Calculated properties

CsRbKTe3 (Amm2) was studied in r²SCAN+rVV10, where its mean atomic volume equals 47 Å3/atom.
Ba3(CN2)2Te (P-3m1) was studied in HSE06, where its calculated band gap equals 2.4 eV.
LaNb3O6 (Immm) was studied in r²SCAN+D4, where its net magnetic moment μ equals 0.1 μB per atom.
MoO2F2 (Fmm2) was studied in r2SCAN, where its formation enthalpy equals -2.4 eV atom⁻¹. As measured, MoO2F2 (phase not stated) has a formation enthalpy of -1200 kJ/mol, or -2.487 eV/atom (298 K).
Within r2SCAN, Sr6La2NiC (P-3m1) is found to have a formation enthalpy of -0.1 eV atom⁻¹.
Within PBE, Pd6Pt2Se (Cmmm) is found to have a mean atomic volume of 16 Å3/atom.
ErIr3B2 (P6/mmm) was studied in PBE (remark: 4f levels left out), where its calculated band gap equals 0.0 eV.
Within r²SCAN+rVV10, ZnMn4S5 (R3m) is found to have a largest atom-resolved magnetic moment of 4.10 Bohr magnetons, a Js of 0.00 T and a ferromagnetic stabilization energy relative to the lowest competing magnetic order of -204 meV per magnetic atom.
YCrB4 (Cmmm) was studied in PBE, where its formation enthalpy equals -0.7 eV atom⁻¹.
Within HSE06, CaTiO3 (calcium titanium trioxide) (P63/mmc) is found to have a calculated minimum direct energy gap of 3.17 eV. Measurements on CaTiO3 (orthorhombic perovskite, Pnma) find a smallest direct gap of 3.5 eV (Gamma-Gamma, approximate).
Within r²SCAN+U, CoF2 (P-3m1) is found to have a ρ of 4.26 g/cm3. Experimentally, CoF2 (P42/mnm) has a density of 4.46 g/cm³ (298 K).
LiNi3 (Pm-3m) was studied in r2SCAN, where its largest atom-resolved magnetic moment equals 0.62 Bohr magnetons, its Js equals 0.45 T, its absolute DOS spin polarization at EF equals 63 % and its ferromagnetic stabilization energy relative to the lowest competing magnetic order equals 48 meV per magnetic atom.
Within r2SCAN, CaV2O6 (calcium metavanadate) (C2/m) is found to have a net magnetic moment μ of 0.0 μB per atom.
GaAsO4 (C2/m) was studied in r²SCAN+U, where its net magnetic moment μ equals 0.0 μB per atom.
Within HSEsol, NaGaGeSe4 (I-4) is found to have a calculated band gap of 3.0 eV.
Within r2SCAN, WMnB2 (Amm2) is found to have a formation enthalpy of -0.4 eV atom⁻¹.
EuZr4S5 (P-6m2) was studied in r2SCAN, where its modulus of rigidity (G) equals 71 GPa and its elastic modulus equals 178 GPa.
Within r²SCAN+U, Li2NiIO6 (R3) is found to have a ρ of 4.75 g/cm3 and an energy above the convex hull of competing phases of 15 meV per atom.
Sr2ZnO2I2 (Cmce) was studied in r²SCAN+rVV10, where its mean atomic volume equals 23 Å3/atom.
USb (uranium monoantimonide) (R-3m) was studied in r²SCAN+rVV10, where its ρ equals 9.64 g/cm3, its energy above the convex hull of competing phases equals -73 meV per atom, its atomisation energy per atom equals 5.06 eV atom⁻¹ and its total DOS at the Fermi energy equals 0.29 per eV per atom. Experimentally, USb (Fm-3m) has a cohesive energy of 930 kJ/mol (heats of formation). Experimentally, USb (NaCl type, Fm-3m) has a density of 9.98 g/cm³.
ZrCd (P4/mmm) was studied in r2SCAN, where its ρ equals 7.83 g/cm3, its energy above the convex hull of competing phases equals -14 meV per atom, its atomisation energy per atom equals 3.53 eV atom⁻¹ and its total DOS at the Fermi energy equals 0.58 per eV per atom.
Within r2SCAN, BaMgCdAs2 (I-4m2) is found to have a formation enthalpy of -0.9 eV atom⁻¹.
Cs4Mn3F13 (P4/mmm) was studied in r2SCAN, where its largest atom-resolved magnetic moment equals 3.28 Bohr magnetons, its Js equals 0.40 T and its ferromagnetic stabilization energy relative to the lowest competing magnetic order equals 0.0 meV per magnetic atom.
YAgTe2 (P3m1) was studied in HSE06, where its calculated band gap equals 1.7 eV.
Ag2SrSiS4 (I222) was studied in r²SCAN+rVV10, where its net magnetic moment μ equals 0.0 μB per atom.
Within r2SCAN, LiLa2MnO6 (P-1) (remark: the magnetic order is undecided) is found to have a net magnetic moment μ of 0.2 μB per atom.
Within r2SCAN, Pa2SiO7 (I222) is found to have a calculated band gap of 3.0 eV.
NaLaEuF6 (P3) was studied in HSE06, where its electronic band gap at the HSE06 level equals 3.22 eV.
goethite (iron(III) oxide-hydroxide) (Pnma) was studied in r²SCAN+U+rVV10, where its formation enthalpy equals -1.5 eV atom⁻¹. In experiments on it, the formation enthalpy is -560 kJ/mol, or -1.45 eV/atom (powder, 298.15 K, transposed temperature drop calorimetry).
Within r2SCAN, pyrite-type PtSb2 (Pa-3) is found to have a formation enthalpy of -0.5 eV atom⁻¹. As measured, it has a formation enthalpy of -159.6 kJ/mol (powder, high-temperature direct synthesis calorimetry).
Tb2NiN2 (I4/mmm) was studied in r2SCAN, where its incompressibility equals 154 GPa.
Within LDA against the same mixture, K3Au4 (R-3m) (compare: mixture) is found to have a ΔE_LDA vs. competing-phase mixture of 9 meV per atom.